DFT results

Au₃InSb₂ (I4/mmm, tetragonal)
functional: DFT-r2SCAN
unit cell dimension a: 3.974 Å
unit-cell parameter c: 17.62 Å
calculated density: 11.33 g/cm^3
mean nearest-neighbour (NN) spacing: 2.780 Å
mean interatomic distance between antimony and its 6 nearest neighbouring atoms: 2.847 Å

AgCu₆In (P6̄m2, hexagonal)
functional: DFT-r2SCAN
unit cell dimension a: 5.368 Å
unit-cell parameter c: 4.303 Å
calculated density: 9.338 g/cm^3
mean nearest-neighbour (NN) spacing: 2.583 Å
mean interatomic distance between copper and its 12 nearest neighbouring atoms: 2.661 Å

SrIr2B2 (Fddd)
functional: DFT-r2SCAN
unit cell dimension a: 6.067 Å
cell parameter along the b axis: 9.436 Å
unit-cell parameter c: 10.74 Å
calculated density: 10.66 g/cm^3
mean nearest-neighbour (NN) spacing: 2.304 Å
mean interatomic distance between iridium and its 4 nearest neighbouring atoms: 2.136 Å
experiment: a = 10.723 Å (on the paper's own axes)

Co2AsTe2, sheet, two layers, turned 180°, Te over Te
functional: r2SCAN+D3(BJ)
unit cell dimension a: 3.588 Å
mean nearest-neighbour (NN) spacing: 2.451 Å
geometric thickness (center to center of the outermost atoms): 14.68 Å
distance between the centres of the two layers: 9.367 Å

Pd₅Sn (Cmmm, orthorhombic)
functional: DFT-r2SCAN
unit cell dimension a: 4.067 Å
cell parameter along the b axis: 11.43 Å
unit-cell parameter c: 4.051 Å
calculated density: 11.48 g/cm^3
mean nearest-neighbour (NN) spacing: 2.779 Å
mean interatomic distance between palladium and its 12 nearest neighbouring atoms: 2.813 Å

FeNiZn₄Cd₂ (P4/mmm, tetragonal)
functional: DFT-PBEsol
unit cell dimension a: 5.439 Å
unit-cell parameter c: 3.854 Å
calculated density: 8.752 g/cm^3
mean nearest-neighbour (NN) spacing: 2.716 Å
mean interatomic distance between cadmium and its 12 nearest neighbouring atoms: 2.721 Å

Zr₆GeBi₂ (P6̄, hexagonal)
functional: DFT-r2SCAN
unit cell dimension a: 7.712 Å
unit-cell parameter c: 3.994 Å
calculated density: 8.377 g/cm^3
mean nearest-neighbour (NN) spacing: 2.864 Å
mean interatomic distance between zirconium and its 8 nearest neighbouring atoms: 3.090 Å

post-perovskite magnesium metagermanate
functional: DFT-HSE06
unit cell dimension a: 2.804 Å
cell parameter along the b axis: 9.334 Å
unit-cell parameter c: 6.920 Å
calculated density: 5.315 g/cm^3
mean nearest-neighbour (NN) spacing: 1.925 Å
mean interatomic distance between germanium and its 6 nearest neighbouring atoms: 1.900 Å
experiment: MgGeO3 (ilmenite, R-3): density = 4.97 g/cm³

IrCoSi (P4/nmm, tetragonal)
functional: DFT-r2SCAN
remark: doubtful: a missing or small moment may come from starting with too little spin, or none
unit cell dimension a: 3.539 Å
unit-cell parameter c: 5.845 Å
calculated density: 12.67 g/cm^3
mean nearest-neighbour (NN) spacing: 2.310 Å
mean interatomic distance between silicon and its 9 nearest neighbouring atoms: 2.422 Å

Zr4RuRh3 (Amm2)
functional: DFT-r2SCAN
unit cell dimension a: 4.436 Å
cell parameter along the b axis: 3.284 Å
unit-cell parameter c: 19.66 Å
calculated density: 8.983 g/cm^3
mean nearest-neighbour (NN) spacing: 2.713 Å
mean interatomic distance between zirconium and its 5 nearest neighbouring atoms: 2.758 Å

FeNi₄ (I4/m, tetragonal)
functional: DFT-PBEsol
unit cell dimension a: 5.502 Å
unit-cell parameter c: 3.480 Å
calculated density: 9.161 g/cm^3
mean nearest-neighbour (NN) spacing: 2.457 Å
mean interatomic distance between nickel and its 12 nearest neighbouring atoms: 2.461 Å
experiment: Fe0.2Ni0.8 (alloy, fcc, Fm-3m): density = 8.65 g/cm³ (298 K)

Hf₂Ge (I4/mcm, tetragonal)
functional: DFT-r2SCAN
unit cell dimension a: 6.595 Å
unit-cell parameter c: 5.268 Å
calculated density: 12.46 g/cm^3
mean nearest-neighbour (NN) spacing: 2.758 Å
mean interatomic distance between germanium and its 10 nearest neighbouring atoms: 2.783 Å
experiment: a = 6.574, c = 5.361 Å (CuAl2 type)

MnCoZn₂ (P4/mmm, tetragonal)
functional: DFT-PBEsol
unit cell dimension a: 3.616 Å
unit-cell parameter c: 3.738 Å
calculated density: 8.309 g/cm^3
mean nearest-neighbour (NN) spacing: 2.557 Å
mean interatomic distance between cobalt and its 12 nearest neighbouring atoms: 2.586 Å

NiAu₂Zn (P4/mmm, tetragonal)
functional: DFT-r2SCAN
unit cell dimension a: 3.962 Å
unit-cell parameter c: 3.745 Å
calculated density: 14.63 g/cm^3
mean nearest-neighbour (NN) spacing: 2.726 Å
mean interatomic distance between gold and its 12 nearest neighbouring atoms: 2.751 Å

eta-AuSn₄ (Ccce, orthorhombic)
functional: DFT-r2SCAN
unit cell dimension a: 6.492 Å
cell parameter along the b axis: 12.04 Å
unit-cell parameter c: 6.536 Å
calculated density: 8.737 g/cm^3
mean nearest-neighbour (NN) spacing: 2.893 Å
mean interatomic distance between gold and its 8 nearest neighbouring atoms: 2.898 Å
experiment: a = 6.547, b = 11.757, c = 6.496 Å (X-ray diffraction, on the paper's own axes); AuSn4 (η, PtSn4 type, Aea2): density = 9.2 g/cm³

gallium(II) selenide, free-standing 2D crystal, bilayer, 180° twist, Se above subsurface Se
functional: HSE06+D3
unit cell dimension a: 3.772 Å
mean nearest-neighbour (NN) spacing: 2.453 Å
geometric thickness (center to center of the outermost atoms): 12.93 Å
distance between the centres of the two layers: 8.188 Å

Er2SbSe (R-3m)
functional: DFT-PBEsol
unit cell dimension a: 4.208 Å
unit-cell parameter c: 20.72 Å
calculated density: 8.392 g/cm^3
mean nearest-neighbour (NN) spacing: 2.959 Å
mean interatomic distance between antimony and its 6 nearest neighbouring atoms: 3.025 Å

CaTlSCl, sheet, two layers, parallel, Tl over S
functional: r2SCAN+rVV10
unit cell dimension a: 4.037 Å
mean nearest-neighbour (NN) spacing: 2.805 Å
geometric thickness (center to center of the outermost atoms): 12.86 Å
distance between the centres of the two layers: 8.053 Å

Pt2Ag (P-3m1)
functional: DFT-r2SCAN
unit cell dimension a: 2.775 Å
unit-cell parameter c: 7.087 Å
calculated density: 17.50 g/cm^3
mean nearest-neighbour (NN) spacing: 2.775 Å
mean interatomic distance between platinum and its 12 nearest neighbouring atoms: 2.813 Å

L12 TiPt3 (Pm-3m)
functional: DFT-r2SCAN
unit cell dimension a: 3.925 Å
calculated density: 17.39 g/cm^3
mean nearest-neighbour (NN) spacing: 2.775 Å
mean interatomic distance between platinum and its 12 nearest neighbouring atoms: 2.775 Å
experiment: a = 3.916 Å (L1_2)

LaYAg₂ (Fm3̄m, cubic)
functional: DFT-r2SCAN
unit cell dimension a: 7.452 Å
calculated density: 7.119 g/cm^3
mean nearest-neighbour (NN) spacing: 3.227 Å
mean interatomic distance between lanthanum and its 8 nearest neighbouring atoms: 3.227 Å

NiAuCuIn (P4₂/mmc, tetragonal)
functional: DFT-r2SCAN
unit cell dimension a: 4.245 Å
unit-cell parameter c: 6.564 Å
calculated density: 12.19 g/cm^3
mean nearest-neighbour (NN) spacing: 2.683 Å
mean interatomic distance between nickel and its 14 nearest neighbouring atoms: 2.860 Å

HfSSe, free-standing 2D crystal, bilayer, parallel stacking, Se over Hf
functional: r2SCAN+D3(BJ)
unit cell dimension a: 3.686 Å
mean nearest-neighbour (NN) spacing: 2.579 Å
geometric thickness (center to center of the outermost atoms): 9.176 Å
distance between the centres of the two layers: 6.193 Å

indium(II) sulfide (Pnnm, orthorhombic)
functional: DFT-r2SCAN
unit cell dimension a: 4.709 Å
cell parameter along the b axis: 10.65 Å
unit-cell parameter c: 3.962 Å
calculated density: 4.909 g/cm^3
mean nearest-neighbour (NN) spacing: 2.524 Å
mean interatomic distance between sulfur and its 3 nearest neighbouring atoms: 2.547 Å
experiment: a = 4.443, b = 10.642, c = 3.94 Å (diffraction, on the paper's own axes), density = 5.2 g/cm³ (orthorhombic, 298 K)